Q: What does r2SCAN give for SnSi3O8 (space group Immm) (-2.25% uniaxial strain along [100])?
A: The calculated band gap is 4.78 eV.

Q: What does PBEsol give for Co$_{3}$CuAl$_{2}$ (space group Cm)?
A: The density of states within about 0.2 eV of the Fermi level is 0.780 states/eV per atom, the spin polarisation near the Fermi level is -36.95 % and the largest spin moment on one atom is 1.312 μB.

Task: estimate the GW (G0W0 from r2SCAN) result for K$_{3}$In$_{2}$Br$_{5}$ (space group I4/mmm).
Answer: calculated smallest direct gap 3.138 eV

Q: What does r2SCAN give for Hf$_{3}$Cr$_{2}$In$_{3}$ (space group Immm) (ferromagnetic)?
A: The net moment is 0.64 μB per atom.

Task: estimate the PET-OMat-S (machine-learned potential) result for Fe3Co5Pd2 (space group P3m1).
Answer: shear modulus (Hill average) 45.25 GPa, Young's modulus (Hill average) 112.0 GPa, elastic constant C11 136.2 GPa, elastic constant C12 51.58 GPa, elastic constant C13 17.80 GPa and elastic constant C33 195.8 GPa

Q: What does r2SCAN+D3(BJ) give for C$_{10}$H$_{24}$Cu$_{2}$N$_{4}$O$_{8}$ (space group P-1) (at 0.5 GPa) (remark: not the ground state; doubtful: two programs disagree under rVV10)?
A: The lattice constant a is 6.032 Å and the lattice constant c is 8.126 Å.

Task: estimate the LDA result for MgNiSn$_{2}$O$_{6}$ (space group R3) (ISPIN = 1) (remark: doubtful: it includes the strain energy of another functional's geometry).
Answer: energy relative to the ferromagnetic start 745.1 meV per Ni atom

Q: What does rVV10 give for C$_{6}$Al$_{2}$Cl$_{10}$N$_{2}$Se$_{4}$ (space group P-1) (remark: doubtful)?
A: The hole mass (harmonic mean over directions) is 3.501 m_e.

Q: What does PET-OMat-S (machine-learned potential) give for ordered Cd$_{0.6}$Hg$_{0.4}$Se$_{0.6}$Te$_{0.2}$S$_{0.2}$ (space group Cm)?
A: The shear modulus (Hill average) is 14.23 GPa, the Young's modulus (Hill average) is 38.36 GPa, the Poisson's ratio (Hill average) is 0.348, the longitudinal speed of sound in a polycrystal is 3.152 km/s, the transverse speed of sound in a polycrystal is 1.521 km/s and the elastic Debye temperature is 162.7 K.

Task: estimate the LDA result for HfFeBC (space group P4/nmm) (+4.5% biaxial strain in the (001) plane, other dimensions held) (remark: not the ground state).
Answer: net moment 0.30 μB per atom

Q: What does BEEF-vdW give for YReNi$_{4}$ (space group F-43m)?
A: The energy of formation is -0.01 eV per atom.

Task: estimate the PET-OMat-S (machine-learned potential) result for Sr$_{3}$Al$_{2}$Cd$_{4}$ (space group C2/m).
Answer: bulk modulus 32 GPa

Task: estimate the PBEsol result for ZrNiAl-type GdPdAl.
Answer: volume 19.7 Å³ per atom

As measured, unstrained Ag2GeS3 (Cmc21) has a smallest direct gap of 2.13 eV (powder, UV-vis diffuse reflectance).
Q: What does MN15 give for Ag$_{2}$GeS$_{3}$ (space group Cc) (under biaxial strain of +3% in the (001) plane, other dimensions fixed)?
A: The calculated smallest direct gap is 2.981 eV.

Task: estimate the SCAN+rVV10 result for YbPd$_{2}$Pt (space group P4/mmm) (under biaxial strain of -0.8% in the (001) plane).
Answer: volume 15.7 Å³ per atom

Q: What does PBEsol give for CoNi$_{2}$InSb (space group P3m1) (same cell size and shape as PdNi$_{2}$InSb)?
A: The elastic constant C33 is 172.8 GPa, the elastic constant C44 is 44.19 GPa, the Poisson's ratio (Hill average) is 0.311, the longitudinal speed of sound in a polycrystal is 4.365 km/s, the transverse speed of sound in a polycrystal is 2.286 km/s and the elastic Debye temperature is 301.6 K.